monoclinic Ga2Se3
functional: LDA
lattice parameter a: 6.574 Å
b: 11.496 Å
cell parameter along the c axis: 6.573 Å
crystallographic angle β: 108.98 deg
experimental value: a = 6.661, b = 11.652, c = 6.649 Å (X-ray powder diffraction, on the paper's own axes)

H-phase Ti2AlN
functional: OFR2
lattice parameter a: 2.966 Å
cell parameter along the c axis: 13.563 Å
experimental value: a = 2.994 Å (hexagonal H phase)

Na2CdGe2S6 (space group Cc)
functional: LDA
lattice parameter a: 7.110 Å
b: 12.466 Å
cell parameter along the c axis: 11.361 Å
crystallographic angle β: 98.54 deg

CaB4O7 (space group P21/c)
functional: HSE
lattice parameter a: 7.869 Å
b: 9.866 Å
cell parameter along the c axis: 14.434 Å
crystallographic angle β: 120.90 deg

cubic CeN (space group Fm-3m, No. 225)
functional: RPBE
lattice parameter a: 5.092 Å
experimental value: a = 5.044 Å (B1)

tetragonal PtS (space group P4_2/mmc, No. 131)
functional: OFR2
lattice parameter a: 3.483 Å
cell parameter along the c axis: 6.099 Å
experimental value: a = 3.469, c = 6.109 Å (tetragonal, B17)

antifluorite K2Te
functional: HSE
lattice parameter a: 8.183 Å
experimental value: a = 8.168 Å (antifluorite)

monoclinic CsSbSe2 (space group P2_1/c, No. 14)
functional: rVV10
lattice parameter a: 7.716 Å
b: 10.164 Å
cell parameter along the c axis: 7.576 Å
crystallographic angle β: 102.21 deg

vacancy-ordered double perovskite Cs2SnBr6 (space group Fm-3m)
functional: r2SCAN+D4
lattice parameter a: 10.887 Å
experimental value: a = 10.826 Å (cubic vacancy-ordered perovskite, powder XRD)

tetragonal LiYF4 (space group I4_1/a, No. 88)
functional: vdW-DF2
lattice parameter a: 5.250 Å
cell parameter along the c axis: 10.959 Å
experimental value: a = 5.167, c = 10.733 Å (scheelite)

trigonal Cs3Bi2I6Cl3 (space group P-3m1, No. 164)
functional: GGA-PBE
lattice parameter a: 8.429 Å
cell parameter along the c axis: 10.329 Å
experimental value: a = 8.244, c = 10.034 Å (trigonal layered <111> halide perovskite, 300 K, synchrotron powder XRD refinement)

double perovskite Ba2EuSbO6
functional: r2SCAN+rVV10
lattice parameter a: 8.485 Å
experimental value: a = 8.489 Å

forsterite (Mg2SiO4) (space group Pnma, No. 62)
functional: MS2
lattice parameter a: 10.168 Å
b: 5.963 Å
cell parameter along the c axis: 4.746 Å
experimental value: a = 10.201, b = 5.984, c = 4.755 Å (diffraction, on the paper's own axes)

paraelectric SbSI (space group Pnma)
functional: PBE0
lattice parameter a: 8.970 Å
b: 4.088 Å
cell parameter along the c axis: 10.711 Å
experimental value: a = 8.49, b = 4.16, c = 10.1 Å (diffraction, on the paper's own axes)

monoclinic CuCd(SeO3)2 (space group P2_1/c, No. 14)
functional: GGA-PBEsol
lattice parameter a: 7.483 Å
b: 10.547 Å
cell parameter along the c axis: 7.188 Å
crystallographic angle β: 93.72 deg

orthoferrite SmFeO3 (space group Pnma)
functional: GGA-PBE
lattice parameter a: 5.697 Å
b: 7.727 Å
cell parameter along the c axis: 5.388 Å
experimental value: a = 5.592, b = 7.706, c = 5.398 Å (diffraction, on the paper's own axes)

zinc-blende GaN (space group F-43m)
functional: GGA-PBEsol
lattice parameter a: 4.498 Å
experimental value: a = 4.5 Å (zincblende, 298 K)

chalcopyrite AgAlSe2
functional: B3LYP
lattice parameter a: 6.101 Å
cell parameter along the c axis: 11.150 Å
experimental value: a = 5.968 Å

hcp Cd
functional: HSE06+D3
lattice parameter a: 2.960 Å
cell parameter along the c axis: 5.390 Å
experimental value: a = 2.979, c = 5.617 Å (hexagonal close-packed)

hexagonal Laves phase YOs2
functional: GGA-PBEsol
lattice parameter a: 5.260 Å
cell parameter along the c axis: 8.784 Å
experimental value: a = 5.307, c = 8.786 Å (MgZn2 type (C14))

rock salt RbH
functional: vdW-DF2
lattice parameter a: 6.035 Å
experimental value: a = 6.037 Å (rock salt, X-ray diffraction)

Mg3Al2Si3O12 garnet
functional: PBE0
lattice parameter a: 11.445 Å
experimental value: a = 11.459 Å (298 K, X-ray powder diffraction at 25 °C)

monoclinic OsO4 (space group C2/c, No. 15)
functional: HSE
lattice parameter a: 10.028 Å
b: 5.000 Å
cell parameter along the c axis: 9.310 Å
crystallographic angle β: 116.38 deg

monoclinic K2Si2O5 (space group Cc, No. 9)
functional: GGA-PBEsol
lattice parameter a: 16.578 Å
b: 11.247 Å
cell parameter along the c axis: 9.990 Å
crystallographic angle β: 116.65 deg